Li2AuTaSe2S2 (No. 42)
functional: LDA
remark: doubtful: it includes the strain energy of another functional's geometry
formation energy per atom: -0.8 eV/atom

Na6Bi2SC4O16 (No. 203)
functional: HSE06
remark: doubtful: it includes the strain energy of another functional's geometry
formation energy per atom: -1.5 eV/atom

CrMn3S6 (R-3)
functional: PBEsol
formation energy per atom: -0.7 eV/atom

WRhNi2 (No. 123)
functional: PET-OMat-S (machine-learned potential)
formation energy per atom: 0.0 eV/atom

CoPt6Ni (No. 123)
functional: r²SCAN
formation energy per atom: -0.1 eV/atom

CrFe2S4 (No. 8)
functional: BEEF-vdW
remark: doubtful: it includes the strain energy of another functional's geometry
formation energy per atom: -0.4 eV/atom

Fe7Pb7F34 (No. 12)
functional: LDA
remark: not the ground state; doubtful: it includes the strain energy of another functional's geometry
formation energy per atom: -2.3 eV/atom

Zr3S2Se4 (No. 156)
functional: rev-vdW-DF2
formation energy per atom: -1.5 eV/atom

Ge3Sc2Se2Te4 (No. 160)
functional: rev-vdW-DF2
formation energy per atom: -0.6 eV/atom

BaNiGe2 (Cmcm)
functional: r²SCAN
formation energy per atom: -0.5 eV/atom

Sr4HgPb2 (No. 166)
functional: PBEsol
formation energy per atom: -0.6 eV/atom

Na2TlInBr4 (No. 74)
functional: PET-MAD-S 1.6 (machine-learned potential)
formation energy per atom: -1.4 eV/atom

PdCu4Mg3Zn (No. 42)
functional: r²SCAN
formation energy per atom: -0.2 eV/atom

LiTiPtGa (No. 215)
functional: PET-OMAD-S (machine-learned potential)
formation energy per atom: -0.6 eV/atom

In2Al4N5Sb (P3m1)
functional: PET-OMAD-S (machine-learned potential)
formation energy per atom: -0.6 eV/atom

VCo2Pt (No. 123)
functional: RPA@PBEsol
remark: doubtful: it includes the strain energy of another functional's geometry
formation energy per atom: -0.3 eV/atom

TiCo2Ge (No. 221)
functional: r2SCAN+rVV10
remark: doubtful: it includes the strain energy of another functional's geometry
formation energy per atom: -0.3 eV/atom
measured: TiCo2Ge (Fm-3m): formation enthalpy = -237 kJ/mol (give or take 0.039, at 298 K, by direct synthesis calorimetry)

La4Pd3Rh (Cm), Cc order
functional: PET-MAD-S 1.6 (machine-learned potential)
formation energy per atom: -0.9 eV/atom

Zn6S5Te (R3)
functional: PBEsol
formation energy per atom: -0.7 eV/atom

Sr4SiGeO8 (Cmmm)
functional: PBEsol
formation energy per atom: -2.8 eV/atom

Sn5Mg2Se3Te4 (Imm2)
functional: vdW-DF2
remark: doubtful: it includes the strain energy of another functional's geometry
formation energy per atom: -0.4 eV/atom

Pd4Ag2Au (Immm)
functional: PBEsol
formation energy per atom: 0.0 eV/atom

Hg6S5Te (No. 5)
functional: LDA
remark: doubtful: it includes the strain energy of another functional's geometry
formation energy per atom: -0.2 eV/atom

TiZr8 (No. 191)
functional: r²SCAN
formation energy per atom: 0.0 eV/atom